Compound; Symmetry; Functional; Remark; Result; experiment
triclinic NbAg₂RbS₄; P1, triclinic; r2SCAN+rVV10; -; calculated direct gap E_g^dir 2.04 eV; -
RbSnBr3; Pnma; HSE06 hybrid DFT; -; "calculated direct gap E_g^dir 1.56 eV; calculated band gap in the presence of spin-orbit coupling 1.34 eV"; -
FeScO3; R3m; HSE06 hybrid DFT; -; "calculated direct gap E_g^dir 3.28 eV; theoretical density 4.40 g/cm^3"; -
tetragonal TiAg₄Te₄; I-42m, tetragonal; HSE06 hybrid DFT; -; calculated direct gap E_g^dir 1.84 eV; -
TlCaF3; P4/nmm; HSE06 hybrid DFT; -; "calculated direct gap E_g^dir 4.89 eV; theoretical density 5.48 g/cm^3; energy relative to the most stable decomposition products 16 meV atom⁻¹"; -
monoclinic Ti₆K₂O₁₂S; C2/m, monoclinic; r2SCAN+rVV10; -; calculated direct gap E_g^dir 1.45 eV; -
orthorhombic CsC₂N₃; Ima2, orthorhombic; r2SCAN meta-GGA; -; calculated direct gap E_g^dir 4.71 eV; -
Cs3InSn4; Cmc21; HSE06 hybrid DFT; -; calculated direct gap E_g^dir 1.23 eV; -
tetragonal NbAcO₄; I4₁/a, tetragonal; PBE0; -; "calculated direct gap E_g^dir 6.93 eV; theoretical density 6.98 g/cm^3"; -
rhombohedral DyNaS₂; R-3m, rhombohedral; HSE06 hybrid DFT; 4f levels left out; calculated direct gap E_g^dir 3.98 eV; -
orthorhombic CuBiS₂; Cmc2₁, orthorhombic; HSE06 hybrid DFT; -; calculated direct gap E_g^dir 1.67 eV; CuBiS2 (Pnma): band gap = 1.65 eV
Na2Zn(C2O4)2; P-1; HSE06 hybrid DFT; -; "calculated direct gap E_g^dir 5.16 eV; theoretical density 2.35 g/cm^3"; -
rhombohedral Mg₃Li₂Si₂; R3m, rhombohedral; HSE06 hybrid DFT; -; calculated direct gap E_g^dir 1.16 eV; -
orthorhombic WYLa₂N₅; Fmmm, orthorhombic; HSE06 hybrid DFT; -; calculated direct gap E_g^dir 1.48 eV; -
triclinic W₃Zn₂K₂O₁₂; P1, triclinic; HSE06 hybrid DFT; -; calculated direct gap E_g^dir 5.74 eV; -
cubic K2SnBr6; Fm-3m; HSE06 hybrid DFT; -; calculated direct gap E_g^dir 1.98 eV; -
orthorhombic TaBO₄; Pmmn, orthorhombic; HSE06 hybrid DFT; -; "calculated direct gap E_g^dir 5.01 eV; calculated band gap in the presence of spin-orbit coupling 4.68 eV; theoretical density 6.12 g/cm^3; energy relative to the most stable decomposition products 108 meV atom⁻¹"; TaBO4 (behierite, I41/amd): density = 7.86 g/cm³
tetragonal AlInLi₂S₄; I-4, tetragonal; HSE06 hybrid DFT; -; calculated direct gap E_g^dir 4.08 eV; -
Hf2TaO6Br; Cmcm; HSE06 hybrid DFT; -; calculated direct gap E_g^dir 2.67 eV; -
BeP2; Pna21; HSEsol; -; "calculated direct gap E_g^dir 2.47 eV; theoretical density 2.45 g/cm^3; energy relative to the most stable decomposition products 22 meV atom⁻¹"; BeP2 (phase not stated): density = 2.49 g/cm³
monoclinic ZnSr₂TeO₆; P2₁/c, monoclinic; HSE06 hybrid DFT; -; calculated direct gap E_g^dir 3.50 eV; ZnSr2TeO6 (C2/m): band gap = 4.14 eV (powder, 298 K, diffuse reflectance)
rhombohedral MgPbO₃; R3c, rhombohedral; HSE06 hybrid DFT; -; calculated direct gap E_g^dir 2.10 eV; -
monoclinic IrSBr; C2/m, monoclinic; HSE06 hybrid DFT; -; calculated direct gap E_g^dir 1.84 eV; -
SrMn3O4; I-42m; HSE06 hybrid DFT; -; calculated direct gap E_g^dir 1.58 eV; -